- orthorhombic Ag3Co in Pmm2: PBE formation energy 0.32 eV per atom
- monoclinic NbSi4Ti3 in Pm: WC DOS within ~0.2 eV of EF 0.483 states/eV per atom
- rhodochrosite (MnCO3) in R-3c, -3% biaxial strain in the (0001) plane: PBE+U maximum site-projected spin moment 4.671 μB; vs observed: unstrained MnCO3 (calcite, R-3c): ordered moment 5 μB (for Mn)
- orthorhombic La3O7Ta in Cmmm, (001) biaxial strain, ε = +0.5%: PBE volume per atom 15.7 Å3/atom
- rhombohedral Hf2Y in R-3m: PBE DOS within ~0.2 eV of EF 1.200 states/eV per atom, Fermi velocity averaged over the Fermi surface 2.977 10⁵ m/s
- HfTi3O8 in Cmmm, -1% uniaxial strain along [100]: PET-OMAD-S (machine-learned potential) total energy per atom referenced to zero strain 1.311 meV/atom, uniaxial tensile stress (negative in compression) -3.910 GPa
- Ga-I, +3.6% (100) biaxial strain, out-of-plane dimension fixed: PBEsol softest optical mode frequency at q = 0 (negative if unstable) 78.62 cm⁻¹
- ZrWO5 in Pmm2: HSE06@PBE computed electronic band gap 2.90 eV
- orthorhombic Sb2Ta3Zr3 in Pmm2: PBE density ρ 10.88 g/cm^3, mean nearest-neighbor separation 2.761 Å, lattice constant a 5.386 Å, b lattice parameter 5.484 Å, unit cell dimension c 5.477 Å, average nearest-neighbor distance at the 14-coordinate Zr site 3.174 Å
- hexagonal ordered W0.25Mo0.75Se2 in P-6m2, [1-100] axis strained uniaxially by +1%: PBE+D3(BJ) average transverse strain -0.178 %
- orthorhombic CsLuSeTe in Pmm2: PET-MAD-S 1.6 (machine-learned potential) (remark: without LO-TO splitting) highest Γ-point phonon frequency 175 cm⁻¹
- rhombohedral CoMn2NiSb2 in R3m, pressurized to 12 GPa: PBE net spin moment 1.17 Bohr magnetons per atom
- orthorhombic Li2Ni2O6Sb in C2221: r2SCAN net spin moment 0.27 Bohr magnetons per atom
- tetragonal Al5V2 in P4/mbm, +1% strain along [100], no Poisson relaxation: PBEsol mean nearest-neighbor separation 2.674 Å, smallest first-neighbour distance of aluminum 2.652 Å, longest Al bond length in the first coordination shell 2.938 Å
- Ge2InScTe5 in P-3m1: SevenNet-l3i5 (machine-learned potential) (remark: doubtful: it includes the strain energy of another functional's geometry) formation energy -0.43 eV per atom
- tetragonal BScSe3 in I-4m2: r2SCAN DOS within ~0.2 eV of EF 0.205 states/eV per atom
- rock-salt TiN in Fm-3m, +2% biaxial strain in the (110) plane: PBEsol density ρ 5.356 g/cm^3, mean nearest-neighbor separation 2.114 Å, smallest first-neighbour distance of nitrogen 2.114 Å, longest N bond length in the first coordination shell 2.147 Å, strain along the (110) plane normal -1.189 %; vs observed: unstrained TiN (face-centred cubic, Fm-3m): density 5.43 g/cm³
- cubic ordered Mg0.25Zn0.75S in Pm-3m, pressurized to 2.5 GPa: SevenNet-0 (machine-learned potential) volume per atom 16.5 Å3/atom
- hexagonal diamond Sn: GFN1-xTB (tight binding) VRH shear modulus G 20.64 GPa, Hill-averaged Young's modulus 55.34 GPa, elastic modulus C11 87.93 GPa, elastic modulus C12 46.50 GPa, elastic modulus C13 39.19 GPa, elastic modulus C33 94.43 GPa; vs observed: Sn (β, I41/amd): shear modulus 18.4 GPa (293 K), Young's modulus 50 GPa
- orthorhombic N3NaSi2 in Cmc21, [010] axis strained uniaxially by -2.4%: PET-OMAD-S (machine-learned potential) total energy per atom referenced to zero strain 5.241 meV/atom, uniaxial tensile stress (negative in compression) -6.592 GPa
- tetragonal ordered Nb0.5Ta0.5C in P4/mmm: PET-OMat-S (machine-learned potential) bulk modulus B 300 GPa
- In4P3N in P-43m, -0.8% biaxial strain in the (001) plane: PBE (remark: doubtful) DOS within ~0.2 eV of EF 0.031 states/eV per atom
- MoTe2, isolated sheet: LDA (remark: without LO-TO splitting) highest Γ-point phonon frequency 301 cm⁻¹
- tetragonal InO6RbZr2 in I-42m, pressurized to 6 GPa: PBE volume per atom 13.2 Å3/atom
- cubic double perovskite Ba2BiO6Ta, [001] axis strained uniaxially by +0.75%: PBE electron effective mass 0.67 mₑ
- orthorhombic GeSiTiZr in Pmm2, [100] axis strained uniaxially by +1.5%: PBEsol DOS within ~0.2 eV of EF 0.534 states/eV per atom, Fermi velocity averaged over the Fermi surface 3.610 10⁵ m/s, total energy per atom referenced to zero strain 1.695 meV/atom, uniaxial tensile stress (negative in compression) 2.218 GPa
- MgZnO2 in P3m1, +2% biaxial strain in the (0001) plane: PBE+D3 computed direct gap Eg,dir 1.770 eV; vs observed: MgZnO2 (alloy, P63mc): band gap 4.5 eV (film)
- VFe3N in P4/mmm: PBEsol (remark: doubtful) net spin moment 0.73 Bohr magnetons per atom
- ZrTiCr2N4 in P2/m: PBEsol average nearest-neighbor distance at the 6-coordinate Zr site 2.193 Å
- monoclinic CMn4O13Sr5 in Pm: r2SCAN maximum site-projected spin moment 3.730 μB
- BaCaRu2O6 in I-42m: HSE06 maximum site-projected spin moment 1.418 μB
- GaAl2PAs2 in I-4m2, +3% biaxial strain in the (001) plane, other dimensions held: r2SCAN total energy per atom referenced to zero strain 21.11 meV/atom, half-trace of the in-plane stress tensor (compression negative) 4.852 GPa